DFT results

| Compound | Space group | Case | Method | Cell volume per atom [Å³ per atom] | experimental value |
|---|---|---|---|---|---|
| monoclinic Pd3Co3Si2Ge | Pm | - | MACE-MPA-0 (machine-learned potential) | 13.1 | - |
| ZrSe2 | P42/nmc | - | GFN1-xTB (tight binding) | 23.9 | - |
| Ga2PAs | Pmn21 | - | GFN1-xTB (tight binding) | 23.2 | - |
| In2Pd3Ge | R-3m | - | SevenNet-0 (machine-learned potential) | 17.8 | - |
| NiFe | Pm-3m | - | DFT-PBEsol | 11.1 | NiFe (P4/mmm): volume = 11.49 Å³/atom (diffraction) |
| orthorhombic SrFe2ZrO6 | Imm2 | (001) biaxial strain, ε = +1% | DFT-PBEsol | 10.9 | - |
| monoclinic ZrSi3O8 | P2/m | - | MACE-MPA-0 (machine-learned potential) | 9.2 | - |
| cubic Cu2Se | Pn-3m | - | DFT (LDA) | 22.0 | Cu2Se (F-43m): volume = 16.60 Å³/atom (diffraction) |
| tetragonal CuSnO2 | P4mm | - | DFT (LDA) | 14.9 | - |
| tetragonal HfCoNiSi2 | I-4m2 | - | DFT-PBE | 13.5 | - |
| tetragonal TaSe4 | P4/mcc | - | PET-OMat-S (machine-learned potential) | 22.8 | - |
| Ti2MnPd20C6 | Fm-3m | - | DFT-PBE | 13.2 | - |